Calculated properties

Formula; Symmetry; Case; Method; Remark; Result; expt.
KInSbH; R3m; neutral K vacancy (V_{K}), pure-element reservoirs, 52-atom supercell; r2SCAN+D4; doubtful: it includes the strain energy of another functional's geometry; ΔE_f 2.4 eV; -
Cr3Co; Cmcm; (001) surface, 6.0 Å film; DFT (PBEsol); doubtful; "mean NN distance 2.362 Å; slab thickness d between the centres of the outermost atoms 3.985 Å; smallest interatomic separation 2.297 Å"; -
Sc3AlAs4S16; I-4; -; DFT-LDA; -; formation energy -0.7 eV per atom; -
half-Heusler ScNiSb(110) surface; -; 12.8 Å slab; r2SCAN meta-GGA; -; calculated band-gap energy 0.2 eV; bulk ScNiSb (F-43m): band gap 0.38 eV (Arrhenius fit of resistivity)
TiNbCo4Al2; P-4m2; Zr-on-Nb substitution (Zr_{Nb}), site fraction 1/4; SG4; -; substitutional energy -0.4 eV; -
K2PbSSe; P21/m; -; r2SCAN meta-GGA; -; formation energy -1.1 eV per atom; -
Nb2Mo3; C2/m; (100) surface, 12.9 Å film; r2SCAN meta-GGA; -; "mean NN distance 2.648 Å; slab thickness d between the centres of the outermost atoms 11.40 Å; smallest interatomic separation 2.548 Å"; -
Cd4ZnS5; Imm2; (100) surface, 8.1 Å film; HSE06 hybrid DFT; -; "mean NN distance 2.418 Å; slab thickness d between the centres of the outermost atoms 6.616 Å; smallest interatomic separation 2.272 Å"; -
Cs3Y3Zn3BiSe8; Cmcm; distant dopant pair; DFT (PBEsol); doubtful: the cell, or its vacuum, may be too small for this result; energy of the pair relative to the two isolated defects -0.346 eV; -
UCuGe; P-6m2; -; DFT (PBEsol); -; magnetization M 0.9 Bohr magnetons per atom; -
Sr2ScBiO6; P21/c; -; HSE06 hybrid DFT; -; "calculated largest energy gap near the Fermi level 3.873 eV; calculated HOMO-LUMO gap 3.873 eV"; -
La2Cu6Al; P-3m1; -; DFT (PBEsol); -; density of states within about 0.4 eV of the Fermi energy 0.551 states/eV per atom; -
Ti3Ta3Si4; C2; neutral Ti vacancy (V_{Ti}) (site 1 of 2), 30-site supercell; HSE06 hybrid DFT; -; density of states within about 0.4 eV of the Fermi energy 0.345 states/eV per atom; -
Au4Al; I4/m; neutral H interstitial, 25-atom cell; WC; -; density of states within about 0.4 eV of the Fermi energy 0.260 states/eV per atom; -
FeSb2O6; -; (100) film, thickness of about 9 Å, with substitution of the outermost O by S; DFT-LDA; doubtful: the gap is so narrow that the bands may be crossed or inverted; calculated band-gap energy 0.1 eV; -
chromium(III) oxychloride (CrOCl); -; N-on-O substitution (N_{O}) in a sheet, dopant: N, 25%; LAK; doubtful; VBM depth below vacuum 6.9 eV; -
Ca2MnBiO6(010) surface; C2/m; 11.1 Å slab; HSE06 hybrid DFT; not the ground state; largest local magnetic moment (spin contribution) 2.937 μ_B; -
InGaAl2P4; P2221; neutral P-on-In antisite defect (P_{In}), pure-element reservoirs, 32-atom supercell; r2SCAN meta-GGA; -; ΔE_f 2.7 eV; -
CrRh2(010) surface; Cmcm; 13.7 Å slab; HSE06 hybrid DFT; -; E_vac − E_F 4.9 eV; -
BaFe2Se4(101) surface; I4/m; 4.3 Å slab; PBEsol+DMFT; not the ground state; "largest local d moment surviving at long times in the paramagnet 1.925 μ_B; largest instantaneous d-shell magnetic moment 2.392 μ_B"; -
Ni6Sn4InBi; Amm2; -; TM; -; calculated band-gap energy 0.0 eV; -
K2MnH6(110) surface; Fm-3m; 5.7 Å slab; DFT-LDA; -; largest local magnetic moment (spin contribution) 3.349 μ_B; -
Mg2NiO3(11-20) surface; P-3m1; 6.0 Å slab; PBEsol+DMFT; -; "largest local d moment surviving at long times in the paramagnet 1.901 μ_B; largest instantaneous d-shell magnetic moment 1.928 μ_B"; -
Mg2Sc4SnSi3; Amm2; -; DFT (PBEsol); -; "reflectivity at 589 nm 52.06 %; refractive index at a wavelength of 589 nm 2.933; extinction coefficient κ (λ = 589 nm) 3.001; refractive index at a wavelength of 193 nm 1.258; extinction coefficient κ (λ = 193 nm) 2.392"; -
Be2Hg8Se6Te3S; C2; -; r2SCAN meta-GGA; -; "density ρ 7.394 g/cm³; mean NN distance 2.569 Å; unit-cell parameter a 6.014 Å; b 31.19 Å; lattice parameter c 6.014 Å; conventional-cell β 90.58 deg"; -
BaSr4Ca; P4/mmm; (101) surface, 13.3 Å film; HSE06 hybrid DFT; doubtful: it includes the strain energy of another functional's geometry; γ_surf 0.4 J/m²; -
Ru3NiAl4; I4/mmm; Fe-on-Ni substitution (Fe_{Ni}), site fraction 1/4; r2SCAN meta-GGA; -; "density of states within about 0.4 eV of the Fermi energy 0.428 states/eV per atom; degree of spin polarisation around E_F -11.57 %; net spin magnetisation per cell 3.061 μ_B; largest local magnetic moment (spin contribution) 2.728 μ_B"; -
MgPb2Sn2S5; R3m; (11-20) surface, 4.0 Å film; DFT (PBEsol); -; EA 3.1 eV; -
La8Ru3Pt2; P-1; neutral Pt-on-Ru antisite defect (Pt_{Ru}) (6-fold site), 26-site supercell; r2SCAN meta-GGA; -; "average outward movement of the atoms coordinating the defect site 0.089 Å; largest displacement of a host atom 0.110 Å"; -
Nb3Cr3C; Fd-3m; W-on-Cr substitution (W_{Cr}) (6-fold site), site fraction 1/12; DFT (PBEsol); doubtful: the average over energy may be far from the value at the Fermi level itself, and can even change the other way; density of states within about 0.4 eV of the Fermi energy 0.793 states/eV per atom; -
CsYMnBr6; P312; -; r2SCAN0; -; "calculated largest energy gap near the Fermi level 5.969 eV; calculated HOMO-LUMO gap 5.969 eV; largest local magnetic moment (spin contribution) 4.610 μ_B"; -
TaTe2H; R3m; neutral H self-interstitial (H_{i}), pure-element reservoirs, 28-atom supercell; HSE06+D3(BJ); doubtful: it includes the strain energy of another functional's geometry; ΔE_f 2.0 eV; -